Computed values

[r2SCAN] CoNiSi (F-43m) (remark: doubtful): volume = 12.7 Å³ per atom
[r2SCAN] monoclinic Co2FePd (C2/m): volume = 12.6 Å³ per atom
[PET-OMAD-S+D3(BJ) (machine-learned potential)] chalcopyrite AgGaS2 (I-42d): volume = 20.3 Å³ per atom [measured: volume = 21.30 Å³/atom (diffraction)]
[MACE-MPA-0 (machine-learned potential)] monoclinic HfNTa (Pm), Pm order with 42% unlike pairs: volume = 14.4 Å³ per atom
[PBEsol] antiperovskite Ca3OSn (Pm-3m), -0.75% biaxial strain in the (001) plane: volume = 21.6 Å³ per atom [measured: unstrained Ca3OSn (Pm-3m): volume = 22.59 Å³/atom (diffraction)]
[PBEsol+SOC] zinc-blende GeSi: volume = 21.5 Å³ per atom
[Stillinger-Weber (force field)] monoclinic Hg6S2SeTe3 (Cm), -1% biaxial strain in the (001) plane: volume = 29.4 Å³ per atom
[LDA] Cu3PS4 (Pm): volume = 16.6 Å³ per atom [measured: Cu3PS4 (Pmn21): volume = 17.52 Å³/atom (diffraction)]
[PBE] strontium dicarbide-II: volume = 19.6 Å³ per atom [measured: volume = 19.25 Å³/atom (diffraction)]
[PBE] orthorhombic Hf2Ti7 (Amm2), +2% uniaxial strain along [100]: volume = 18.7 Å³ per atom
[PBEsol] elemental gallium-I, -2.4% uniaxial strain along [010]: volume = 19.2 Å³ per atom [measured: unstrained Ga (Cmce): volume = 19.59 Å³/atom (diffraction)]
[PET-OMat-S (machine-learned potential)] hexagonal BaS6SrZr2 (P-6m2), at 0.5 GPa: volume = 25.0 Å³ per atom
[PBE] orthorhombic zinc aluminum selenide (ZnAl2Se4) (Fmm2): volume = 24.7 Å³ per atom [measured: ZnAl2Se4 (I-4): volume = 23.58 Å³/atom (diffraction)]
[LDA] cubic HgMoTa2 (Fm-3m), at 4 GPa: volume = 16.8 Å³ per atom
[rigid-ion Morse (force field)] tetragonal Ba3O9Ti2Zr (P4/mmm), -1% biaxial strain in the (001) plane: volume = 13.4 Å³ per atom
[r2SCAN] cubic ruthenium metal (Ru) (Fm-3m): volume = 13.6 Å³ per atom [measured: Ru (P63/mmc): volume = 13.57 Å³/atom (diffraction)]
[r2SCAN] tetragonal Ga3Ta (I4/mmm): volume = 15.7 Å³ per atom [measured: volume = 16.05 Å³/atom (diffraction)]
[WC] orthorhombic palladium monosilicide: volume = 14.7 Å³ per atom [measured: volume = 14.65 Å³/atom (diffraction)]
[PET-OMAD-S (machine-learned potential)] tetragonal zircon BiVO4 (I41/amd): volume = 14.2 Å³ per atom [measured: volume = 14.63 Å³/atom (diffraction)]
[PET-OMat-S (machine-learned potential)] tetragonal C2HfSi (P-4m2): volume = 13.2 Å³ per atom
[EAM (force field)] monoclinic FeNiPdPt (P2/m): volume = 12.8 Å³ per atom
[PBE] cubic CRu3Zr (Pm-3m), at 6 GPa: volume = 13.5 Å³ per atom
[PBE+U] trigonal NiO10Pb2Zn7 (P3m1): volume = 13.9 Å³ per atom
[r2SCAN] hexagonal platinum monosilicide (PtSi) (P6_3/mmc): volume = 15.8 Å³ per atom [measured: PtSi (Pnma): volume = 14.79 Å³/atom (diffraction)]
[PBEsol] rhombohedral BiFeO6Sc2 (R3): volume = 12.2 Å³ per atom
[PBE+U] triclinic Cr4NaO8 (P1): volume = 11.3 Å³ per atom
[SevenNet-0 (machine-learned potential)] tetragonal Fe2PdPt (I4/mmm): volume = 13.9 Å³ per atom
[LDA] tetragonal Ge4PbSi2Sn (I-4), +2% biaxial strain in the (001) plane: volume = 24.5 Å³ per atom
[PET-OMat-S (machine-learned potential)] tetragonal Lu2Pd2Si (P4/mbm): volume = 19.6 Å³ per atom
[PET-OMAD-S (machine-learned potential)] As2Se5 (Fdd2): volume = 29.0 Å³ per atom
[PBE] cubic Se3TeZn4 (P-43m): volume = 25.0 Å³ per atom
[PBEsol] rhombohedral AlN4Sc3 (R-3m), +2% uniaxial strain along [11-20]: volume = 10.6 Å³ per atom